First-principles data

Crystal & Symmetry & System & Functional & Remark & Result & expt. \\
\hline
Ti3SiO8 & Pm, monoclinic & - & GFN1-xTB (tight binding) & doubtful: it relaxed to a cell whose proportions differ from the given one's by over 8% & theoretical widest gap near the Fermi level 2.092 eV; theoretical gap between filled and empty levels 2.092 eV & - \\
InGaO3 II & - & Al replacing Ga, 25% Al & r2SCAN+D3(BJ)-ATM & - & theoretical widest gap near the Fermi level 2.305 eV; theoretical gap between filled and empty levels 2.305 eV & undoped InGaO3 (β-Ga2O3 type, C2/m): band gap = 3.3 eV (approximate) \\
t-ZrO2 & - & - & DFT (PBEsol) & - & theoretical widest gap near the Fermi level 3.996 eV; theoretical gap between filled and empty levels 3.996 eV & band gap = 5.8 eV (tetragonal) \\
ZnIn2TiO6 & R3, rhombohedral & neutral vacancy on the In sublattice (site 2 of 2), 40-atom cell & HSE06 hybrid DFT & - & theoretical widest gap near the Fermi level 1.801 eV; theoretical gap between filled and empty levels 1.792 eV; net spin moment of the cell 3 μB; largest spin moment on one atom 0.710 μB & - \\
ordered Sn0.2Si0.8 & Cm, monoclinic & neutral Sn antisite on the Si site (site 4 of 5), 30-atom cell & HISS & - & theoretical widest gap near the Fermi level 0.828 eV; theoretical gap between filled and empty levels 0.828 eV & - \\
LN-type ZnTiO3 & - & Mg replacing Zn, 1 in 8 & DFT (PBEsol) & - & theoretical widest gap near the Fermi level 2.933 eV; theoretical gap between filled and empty levels 2.933 eV & undoped ZnTiO3 (R-3): band gap = 3.1 eV \\
SrGeP2O8 & C2/c, monoclinic & - & DD-PBE0 & - & theoretical widest gap near the Fermi level 8.507 eV; theoretical gap between filled and empty levels 8.507 eV & - \\
Re2SSe3 & P-1 & P substituting for Se (site 2 of 3), 1 in 18 & r2SCAN+D3(BJ)-ATM & - & theoretical widest gap near the Fermi level 0.573 eV; theoretical gap between filled and empty levels 0.573 eV & - \\
β-AgGaO2 & - & S replacing O (3-fold site), 1 in 16 & HSE06 hybrid DFT & - & theoretical widest gap near the Fermi level 1.411 eV; theoretical gap between filled and empty levels 1.411 eV & undoped AgGaO2 (β, cristobalite structure, Pna21): band gap = 2.18 eV \\
8H-ZnS & P63mc & - & HISS & - & theoretical widest gap near the Fermi level 3.948 eV; theoretical gap between filled and empty levels 3.948 eV & band gap = 3.83 eV (8H) \\
Zn3PBrI2 & Pm, monoclinic & neutral vacancy on the I sublattice (2-fold site), 28-atom cell & r2SCANh & - & theoretical widest gap near the Fermi level 1.257 eV; theoretical gap between filled and empty levels 1.146 eV; net spin moment of the cell 1 μB; largest spin moment on one atom 0.246 μB & - \\
GeBiTe3 & P-31m & Se substituting for Te, 1 in 18 & HSE06+D3(BJ) & - & theoretical widest gap near the Fermi level 0.927 eV; theoretical gap between filled and empty levels 0.927 eV & - \\
alpha-MoO3 & Pnma, orthorhombic & Fe replacing Mo, 6.25% Fe & HSE06 hybrid DFT & doubtful: the cells may differ in a second way, such as a distortion that only some of them made, so their differences needn't come from the stated change & theoretical widest gap near the Fermi level 2.123 eV; theoretical gap between filled and empty levels 2.123 eV; net spin moment of the cell 4 μB; largest spin moment on one atom 3.602 μB & undoped MoO3 (Pnma): band gap = 2.9 eV (direct) \\
Cs2MgCdP2 & P-4m2 & neutral P vacancy, 24-atom cell & r2SCAN meta-GGA & doubtful & theoretical widest gap near the Fermi level 0.563 eV & - \\
alpha-Y2Si2O7 & P-1, triclinic & neutral vacancy on the O sublattice (site 2 of 14), 44-atom cell & PBE0 & - & theoretical widest gap near the Fermi level 4.792 eV; theoretical gap between filled and empty levels 4.792 eV & - \\
2H-WSe2 & P63/mmc & - & CAM-B3LYP & - & theoretical widest gap near the Fermi level 3.909 eV; theoretical gap between filled and empty levels 3.909 eV & band gap = 1.23 eV \\
Y2GeMoO8 & I-4 & - & HSE06 hybrid DFT & - & theoretical widest gap near the Fermi level 3.886 eV; theoretical gap between filled and empty levels 3.886 eV & - \\
KBa2BiO & P2/m, monoclinic & - & TM & - & theoretical widest gap near the Fermi level 0.230 eV; theoretical gap between filled and empty levels 0.230 eV & - \\
FrNbOBr4 & C2, monoclinic & N replacing O, 1 in 5 & DSH & doubtful & theoretical widest gap near the Fermi level 2.683 eV & - \\
Zn2Si3O8 & C2/m & - & r2SCANh & - & theoretical widest gap near the Fermi level 5.080 eV; theoretical gap between filled and empty levels 5.080 eV & - \\
2H-CuGaO2 & - & Sn replacing Ga, 1 in 8 & r2SCAN meta-GGA & - & theoretical widest gap near the Fermi level 0.672 eV; theoretical gap between filled and empty levels 0.000 eV & undoped CuGaO2 (phase not stated): optical gap = 3.6 eV (direct absorption edge, at F and L points) \\
Ga3AlN3P & R3m & As substituting for N, 8.33% As & HSE06 hybrid DFT & - & theoretical widest gap near the Fermi level 0.451 eV; theoretical gap between filled and empty levels 0.451 eV & - \\
GaAl3B2P6 & C2, monoclinic & - & HSE06 hybrid DFT & - & theoretical widest gap near the Fermi level 1.612 eV; theoretical gap between filled and empty levels 1.612 eV & - \\
CuGa4AlTe8 & P-42m, tetragonal & neutral Cu antisite on the Ga site, 28-atom cell & DFT-LDA & - & theoretical widest gap near the Fermi level 0.204 eV; theoretical gap between filled and empty levels 0.000 eV & - \\